Computed values

| crystal | space group | system | method | remark | result | experiment |
|---|---|---|---|---|---|---|
| La2IrNi | R3m | - | r2SCAN+D3(BJ) | without LO-TO splitting | maximum zone-center phonon frequency (no LO-TO splitting) 264 cm^-1 | - |
| monoclinic K2LaBiTe4 | P2/m | - | r2SCAN | - | formation energy per atom -1.2 eV per atom | - |
| tetragonal HfSiO4 (hafnium silicate) | I4_1/amd | +1.5% shear strain between [110] and [001] | RS-DDH | - | calculated energy band gap 8.0 eV | unstrained HfSiO4 (amorphous): band gap = 6.0 eV |
| tetragonal LaSc2Ga2 | I4/mmm | - | r2SCAN+rVV10 | - | average volume per atom 24 A^3/atom | - |
| CsAuCaTe2 | Cmme | - | HSE06 | - | average volume per atom 41 A^3/atom | - |
| tetragonal ZnGeAs2 (zinc germanium arsenide) | P-4m2 | - | PBEsol | - | lowest zone-centre optic mode frequency (negative when imaginary) 65.96 cm^-1; mean phonon thermal conductivity κph at a temperature of 300 K 21.66 W m-1 K-1; lattice thermal conductivity perpendicular to the c axis at 300 K 22.76 W m-1 K-1; c-axis phonon thermal conductivity κph at T = 300 K 19.46 W m-1 K-1; mean κ_lat of the monoisotopic crystal at T = 300 K 22.48 W m-1 K-1 | ZnGeAs2 (I-42d): thermal conductivity = 11 W/(m K) (300 K), thermal conductivity = 10.5 W/(m K) (298 K), thermal conductivity = 11 W/(m K) (300 K) |
| scheelite-type lanthanum arsenate | - | at 1.5 GPa | PBEsol | - | average volume per atom 13 A^3/atom | - |
| CdI2-type silicon disulfide | - | +0.75% uniaxial strain along [11-20] | PET-OMAD-S+D3(BJ) (machine-learned potential) | - | lowest zone-centre optic mode frequency (negative when imaginary) 252.7 cm^-1 | - |
| orthorhombic Ta3WCo2 | Fmm2 | +0.75% biaxial strain in the (001) plane | PBEsol | - | calculated energy band gap 0.0 eV | - |
| monoclinic ordered In1.5Ga0.5NAs | Cm | -1% biaxial strain in the (010) plane | GAM | - | energy relative to the unstrained structure 1.969 meV per atom; average in-plane stress (σxx + σyy)/2 (tensile > 0) -1.382 GPa | - |
| orthorhombic Zr2WN3 | Immm | - | PBEsol | - | average volume per atom 11 A^3/atom | - |
| tetragonal Au2ZnCl4 | I-42m | - | LDA | - | average volume per atom 24 A^3/atom | - |
| weberite strontium pyroantimonate | - | - | GW (G0W0@r2SCAN) | - | calculated smallest valence-to-conduction band gap at the same k-point 4.203 eV | - |
| orthorhombic Ir2PdPtO8 | Immm | - | LDA | doubtful: it includes the strain energy of another functional's geometry | formation energy per atom -1.0 eV per atom | - |
| cubic TiRh2In | Fm-3m | - | r2SCAN | - | lowest zone-centre optic mode frequency (negative when imaginary) 143.7 cm^-1 | - |
| Cd4HgS5 | I-4 | - | PBEsol | - | compression modulus 61 GPa | - |
| tetragonal CaAl4 | I4/mmm | - | r2SCAN | - | phonon contribution to the basal-plane electrical resistivity at 300 K 18.24 uOhm cm; phonon contribution to the c-axis resistivity at 300 K 45.56 uOhm cm; electron-phonon coupling constant λ 0.411; 300 K electron mean free path 8.952 nm | - |
| hexagonal Pd5Cu | P-62m | - | PBEsol | - | average volume per atom 14 A^3/atom | - |
| tetragonal Zr5Ni3 | P4/mmm | - | EAM (force field) | - | average volume per atom 17 A^3/atom | - |
| orthorhombic NiB (nickel monoboride) | Cmcm | -1.5% uniaxial strain along [010] | HSE06 | - | lowest zone-centre optic mode frequency (negative when imaginary) 206.1 cm^-1 | - |
| hexagonal HfZr2 | P6/mmm | -1% biaxial strain in the (0001) plane | r2SCAN | - | average volume per atom 22 A^3/atom | - |
| rhombohedral BaIr | R-3m | - | PET-OMat-S (machine-learned potential) | - | formation energy per atom -0.2 eV per atom | - |
| Sr2Au2CoO2S2 | I4/mmm | - | MACE-MPA-0 (machine-learned potential) | - | average volume per atom 17 A^3/atom | - |
| rhombohedral ordered Hg0.25Zn0.75S0.75Te0.25 | R3m | +0.8% uniaxial strain along [1-100] | PET-MAD-S 1.6+D3(BJ) (machine-learned potential) | - | energy relative to the unstrained structure 0.220 meV per atom; uniaxial stress (tension positive) 0.450 GPa | - |